First-principles data

formula & space group & measured & theory & result \\
\hline
gamma-NiB4O7 & - & - & r²SCAN+U & n-type DOS effective mass 5.5 m_0; effective conduction band density of states (300 K) 3.2e+20 per cm³; spacing of the two lowest conduction bands in the spin channel of the CBM 0.00 eV; hole mass 27 m_0; m*_DOS,h 10 m_0; VB effective density of states at room temperature 8.3e+20 per cm³ \\
tetragonal LiLuOSe & P4/nmm, no. 129 & - & r²SCAN & avg. Bader vol. (Li) 3.4 Å3; avg. Bader vol. (Lu) 13.2 Å3; avg. Bader vol. (O) 12.2 Å3; avg. Bader vol. (Se) 36.0 Å3 \\
orthorhombic BiInSe & Pnma, no. 62 & - & r²SCAN shifted to the HSE06 gap + SOC & n(0) 3.85; ε_inf 14.8; optical constant n at 589 nm 3.82; long-wavelength refractive-index anisotropy 0.703; optical birefringence at 589 nm 0.724; direct absorption onset at α = 1 μm⁻¹ 0.71 eV \\
C4H4BaO6 & P212121 & - & HSE & calculated E_g 6.42 eV \\
trigonal RbCdSbBr6 & P312, no. 149 & - & r²SCAN+rVV10 & occupation n_4p per Rb atom 6.0; centroid of the occupied Rb 4p PDOS (E_VBM = 0) -9.61 eV; occupation n_4d per Cd atom 10; centroid of the occupied Cd 4d PDOS (E_VBM = 0) -7.52 eV; occupation n_5s per Sb atom 2.0; centroid of the occupied Sb 5s PDOS (E_VBM = 0) -7.35 eV \\
NiPdS4 & C2/c & - & r²SCAN+rVV10 & imaginary part of the interband dielectric function at 0.5 eV 2.4; imaginary part of the interband dielectric function at 0.75 eV 7.2; imaginary part of the interband dielectric function at 1 eV 15; imaginary part of the interband dielectric function at 1.25 eV 15; imaginary part of the interband dielectric function at 1.5 eV 19; imaginary part of the interband dielectric function at 2 eV 8.9 \\
orthorhombic La3C2Br3 & C2221, no. 20 & volume 26.23 Å³/atom (diffraction) & r²SCAN+rVV10 & V/N 26.4 Å³ per atom \\
monoclinic Ag5F & Cm, no. 8 & - & r²SCAN & unscreened free-carrier plasma energy ħω_p 5.68 eV; smallest eigenvalue of the unscreened plasma frequency tensor 4.46 eV; energy of the lowest-lying plasmon 2.93 eV; onset of interband transitions 0.38 eV; optical transparency window width ΔE above the plasmon 0.00 eV; −Re(ε)/Im(ε) at a wavelength of 633 nm 1.3 \\
triclinic SrCu(SeO4)2 & P-1, no. 2 & - & r²SCAN shifted to the HSE06 gap & n(0) 1.76; ε_inf 3.11; optical constant n at 589 nm 1.78; long-wavelength refractive-index anisotropy 0.079; optical birefringence at 589 nm 0.086; Abbe value 53 \\
orthorhombic ScNiSn3 & Cmmm, no. 65 & - & r²SCAN & reflectivity (450 nm) 54 %; reflectivity (550 nm) 55 %; reflectivity (633 nm) 58 %; reflectivity (650 nm) 59 % \\
trigonal Ba6N3H2Cl & P-3m1, no. 164 & - & r²SCAN+rVV10 & effective hole mass parallel to the ab plane 2.1 m_0; effective mass of holes in the c direction 3.2 m_0 \\
orthorhombic BaLa3Ru & Pmmm, no. 47 & - & r²SCAN & absorption cross section per unit volume of a small sphere in water from 400 to 700 nm 19 μm²/μm³; absorption cross section per unit volume of a small sphere in water from 700 to 1350 nm 6.6 μm²/μm³ \\